LiScNiPb (F-43m, no. 216); rVV10; c44: 61.28 GPa; νH: 0.250; speed of sound (longitudinal, polycrystalline): 4.282 km s⁻¹; S-wave velocity of the polycrystalline material: 2.474 km s⁻¹; ΘD (elastic): 318.7 K
Rh3Au (Pm-3m, no. 221); LDA (VWN); magnetization M: 0.00 Bohr magnetons per atom
CsMg4PAs2 (P4/mmm, no. 123), at 4.5 GPa; vdW-DF-cx (remark: without LO-TO splitting); top zone-centre optical mode: 353 cm^-1
K2Al2P2S (C2/m, no. 12); PET-OMat-S (machine-learned potential); frequency of the lowest Γ-point optical mode (negative values denote imaginary frequencies): 50.11 cm^-1; average κL at 300 K: 1.691 W/(m K); average lattice thermal conductivity of the isotopically pure crystal at 300 K: 1.693 W/(m K)
CuAl3As2Se2 (P-4m2, no. 115); HLE17; hole effective mass mh* harmonically averaged over directions: 0.555 mₑ
CsCO3 (R-3c, no. 167); SevenNet-0 (machine-learned potential); heat of formation: -1.48 eV per atom
SrGaB2S6 (R-3); HSE; density of electronic states g(E) within roughly 0.4 eV on either side of the Fermi level: 0.556 states/eV per atom
NaIn3P2Se2 (P-4m2, no. 115); PBEsol+D3(BJ); heat of formation: -0.43 eV per atom
CuPdNi2 (P2/m, no. 10); EAM (force field); V/N: 12.3 Å3/atom
Na2Ga2O2SSe (Pm); DFT-LDA (remark: doubtful: it includes the strain energy of another functional's geometry); heat of formation: -1.50 eV per atom
Ni4Sn5Ge3 (P-43m, no. 215); GGA-PBEsol; frequency of the lowest Γ-point optical mode (negative values denote imaginary frequencies): 57.41 cm^-1
HfPdGe2 (P4/mmm, no. 123); r²SCAN; frequency of the lowest Γ-point optical mode (negative values denote imaginary frequencies): 55.31 cm^-1
Mn4Zn3GaSi4 (Amm2); PBEsol+DMFT; largest screened d-shell local moment in the paramagnetic phase: 2.039 Bohr magnetons; maximum instantaneous local moment of a d shell: 2.614 Bohr magnetons
CsBiS2 (R-3m, no. 166); GGA-PBEsol; heat of formation: -0.81 eV per atom
Sc4Si3GeO14 (Pm, no. 6); r2SCAN+rVV10; V/N: 11.3 Å3/atom
CaIn2SiGe (C2/m); GGA-PBEsol; mass density: 5.122 g/cm^3; mean nearest-neighbour distance: 2.743 Å; a: 16.20 Å; unit-cell edge length b: 4.414 Å; c-axis lattice parameter: 7.608 Å; β (conventional cell): 118.0 °
La4SeS3At4 (Cm, no. 8); r2SCAN+D3(BJ); hole effective mass mh* harmonically averaged over directions: 0.739 mₑ; highest phonon frequency at q = 0 for the cell used in the calculation: 270.8 cm^-1; alloy formation enthalpy from the R-3m parent compounds LaSAt and LaSeAt: 5.002 meV atom⁻¹
In4Al2NSb3As2 (Pm, no. 6); GGA-PBEsol; V/N: 26.6 Å3/atom
Ni2Cu2Sn (I4mm); GGA-PBEsol (remark: without LO-TO splitting); top zone-centre optical mode: 234 cm^-1
SnGe (P63mc), -1% uniaxial strain along [0001]; GGA-PBEsol; density of electronic states g(E) within roughly 0.2 eV on either side of the Fermi level: 0.040 states/eV per atom; strain energy per atom: 0.972 meV atom⁻¹; applied uniaxial stress (σ > 0 for tension): -1.076 GPa
Hg2Zn3S4Se (Imm2); PET-OMat-S (machine-learned potential) (remark: without LO-TO splitting); top zone-centre optical mode: 290 cm^-1
Ca6SSe5 (C2/m); DD-RSH-CAM; computed band gap: 3.76 eV
CuSnSb (Pmn21); GGA-PBEsol; K0: 75 GPa
MgY2Ir2 (Immm, no. 71), at 1.5 GPa; r2SCAN+SOC; V/N: 20.6 Å3/atom
CsBaHgSb (F-43m, no. 216); PET-MAD-S 1.6+D3(BJ) (machine-learned potential); heat of formation: -0.74 eV per atom
Al4InNAs4 (Imm2, no. 44); GGA-PBEsol; G_VRH: 41.06 GPa; modulus of elasticity (Hill average): 105.0 GPa; highest phonon frequency at q = 0 for the cell used in the calculation: 701.8 cm^-1; alloy formation enthalpy from the Imm2 parent compounds In5NAs4 and Al5NAs4: -15.13 meV atom⁻¹; νH: 0.279; speed of sound (longitudinal, polycrystalline): 5.591 km s⁻¹
WZn2Ga (P4/mmm, no. 123); vdW-DF2; K0: 105 GPa
CsAcF4 (P4/mmm, no. 123); r²SCAN; heat of formation: -4.00 eV per atom
Be2CdS2Se (Cmc2_1, no. 36); r²SCAN; mass density: 4.146 g/cm^3; mean nearest-neighbour distance: 2.212 Å; a: 11.38 Å; unit-cell edge length b: 6.429 Å; c-axis lattice parameter: 5.987 Å; mean bond length between the Be site and its 4 nearest neighbours: 2.157 Å
Zn2SiO4 (zinc silicate) (I-42m, no. 121); TM; heat of formation: -2.04 eV per atom [experiment: Zn2SiO4 (R-3): formation enthalpy = -1636.7 kJ/mol (298 K)]
C15 NbCr2 (Fd-3m, no. 227); r²SCAN; νH: 0.391; speed of sound (longitudinal, polycrystalline): 6.380 km s⁻¹; S-wave velocity of the polycrystalline material: 2.703 km s⁻¹; ΘD (elastic): 380.5 K [experiment: Poisson's ratio = 0.32 (experiment quoted from Thoma et al. 1997), Debye temperature = 454 K]
Sc5Nb2O12 (C2/m, no. 12); GGA-PBEsol; V/N: 11.4 Å3/atom